Benchmark for C5H4ClN3O2 (Pnma)

Volume. Calculations give 10.32 Å³/atom with r2SCAN+rVV10. Measurements give 11.15 Å³/atom (296 K, diffraction).